We ran DFT (r2SCAN) on tetragonal BrClCsISn (P4/mmm, #123) (uniaxial [100] strain of +1.2%) and found that its conduction-band effective mass is 0.11 m_0.

When hexagonal Mo3S8Ta (P-6m2, #187) ((0001) biaxial strain, ε = -1.5%) is calculated with PBE+D3(BJ), the density of states N(E) averaged over approximately EF ± 0.4 eV is 0.175 states/eV per atom, the total energy per atom referenced to zero strain is 7.847 meV atom⁻¹ and the mean in-plane stress σ∥ (positive = tensile) is -4.505 GPa.

When trigonal MoS3SeSn (P3m1, #156) is calculated with LAK (remark: doubtful: it includes the strain energy of another functional's geometry), the enthalpy of formation is -0.41 eV atom⁻¹.

When orthorhombic HfN2Ti (Pmmn, #59) is calculated with DFT (r2SCAN) (remark: without LO-TO splitting), the highest-frequency Γ mode without LO–TO splitting is 683 cm-1.

We ran MACE-MPA-0+D3(BJ) (machine-learned potential) on orthorhombic AlO4ScZn (Imma, #74) and found that its K0 is 181 GPa.

We ran DFT (PBE) on trigonal AgInOS (P3m1, #156) (at 2 gigapascals) and found that its calculated energy band gap is 0.00 eV.

When tetragonal Li2NbO6V (P4/m, #83) (in the unit cell of Li2TaNbO6) is calculated with DFT (PBE) (remark: doubtful), the conduction-band effective mass is 0.47 m_0.

When marshite (CuI) is calculated with PET-OMat-S (machine-learned potential), the aggregate compressional wave velocity VP is 3.155 km/s, the polycrystalline shear wave velocity is 1.451 km/s and the Debye temperature ΘD from the average sound velocity is 160.6 K. As measured, it has a longitudinal speed of sound of 2.797 km/s (zincblende, single crystal, 300 K, Hill average of single-crystal constants, ultrasonic pulse) and a Debye temperature of 181 K (zincblende).

We ran DFT (PBE) on monoclinic Ir2MoNbO8 (Pm, #6) and found that its enthalpy of formation is -1.51 eV atom⁻¹.

When monoclinic B12FeHo8Rh4 (C2/m, #12) is calculated with DFT (PBE) (remark: 4f levels left out), the calculated band gap on the k-point mesh, which may exceed the true gap (0 if below 0.1 eV) is 0.00 eV.

When Cu2BrI (Pmc21) is calculated with GFN1-xTB (tight binding), the volume per atom is 27.2 Å³/atom.

We ran DFT (PBE) on orthorhombic Hf2KO6Sc (Amm2, #38) and found that its unit-cell parameter a is 8.200 Å, its unit cell dimension b is 5.704 Å, its unit-cell parameter c is 5.986 Å, its calculated density is 6.370 g/cm3 and its average nearest-neighbor distance ⟨dNN⟩ is 2.095 Å.

When rutile O2Ti is calculated with MS2 (remark: doubtful: it includes the strain energy of another functional's geometry), the enthalpy of formation is -3.13 eV atom⁻¹. In the lab, O2Ti (P42/mnm) shows a formation enthalpy of -944 kJ/mol, or -3.261 eV/atom (rutile, 298 K).

We ran DFT (PBEsol) on RuPdNi2Si4 (Pm) and found that its density of states N(E) averaged over approximately EF ± 0.2 eV is 0.219 states/eV per atom.

We ran revTPSS on orthorhombic AlIn2N5Y2 (Imm2, #44) and found that its calculated energy band gap is 1.31 eV.

When Sn5ZnO6 (Pmm2) (-1% uniaxial strain along [010]) is calculated with PET-OMat-S+D3(BJ) (machine-learned potential), the volume per atom is 17.2 Å³/atom.

When YOCl (P4/nmm) is calculated with DFT (PBEsol), the calculated energy band gap is 4.86 eV.

We ran DFT-LDA on tetragonal AlLa2O6Ru (P4/mmm, #123) and found that its calculated energy band gap is 0.00 eV.

We ran GFN1-xTB (tight binding) on trigonal GeSi (P3m1, #156) (at 1 gigapascals) (remark: without LO-TO splitting) and found that its highest-frequency Γ mode without LO–TO splitting is 440 cm-1. Experimentally, Si0.5Ge0.5 (diamond-type random alloy, Fd-3m) has a highest zone-centre phonon of 490 cm⁻¹ (film, 300 K, Raman scattering).

When rock-salt NTi (Fm-3m, #225) is calculated with DFT-LDA (remark: without LO-TO splitting), the highest-frequency Γ mode without LO–TO splitting is 552 cm-1.

When Cs2ZrBrI5 (I4mm) is calculated with DFT (PBE) (remark: doubtful), the conduction-band effective mass is 1.30 m_0.

We ran DFT-LDA on trigonal SSeSn (P3m1, #156) and found that its volume per atom is 23.6 Å³/atom.

We ran PET-OMAD-S (machine-learned potential) on orthorhombic CoGeNiSi (Pmc21, #26) and found that its volume per atom is 12.3 Å³/atom.

We ran DFT (PBEsol) on orthorhombic SSe2Sn3 (Cmcm, #63) and found that its volume per atom is 25.5 Å³/atom.